First-principles data

formula  space group  theory  total (electronic + ionic) dielectric constant  experiment
RhSrIO6  P312, No. 149  r²SCAN+rVV10  9  -
Ba(SCN)2  C2/m  r²SCAN  7  -
AgTlTe  Pnma, No. 62  r²SCAN+rVV10  38  -
ScSCl  Pmmn, No. 59  r²SCAN+D4  12  -
GaLiRb2F6  Fm-3m, No. 225  r²SCAN  9  -
Sn2CdBr6  R-3m, No. 166  r²SCAN+rVV10  23  -
AuLuO2  R-3m, No. 166  HSE06  11  -
zinc blende copper(I) chloride  -  r²SCAN  7  static permittivity = 7.9 (300 K)
BeZn3Te4  I-42m, No. 121  r²SCAN+rVV10  10  -
scheelite erbium orthovanadate  -  r²SCAN  16  -
CuAuSe4  P21/m  r²SCAN  18  -
TaK3Se2S2  Fmm2, No. 42  r²SCAN+rVV10  7  -
Ba3AsN  P6_3/m, No. 176  r²SCAN+rVV10  38  -
Na3SeO4F  P-43m, No. 215  r²SCAN  7  -
CuYBaS3  Cmcm, No. 63  r²SCAN  14  -
betaII-lithium zinc silicate  -  r²SCAN  6  -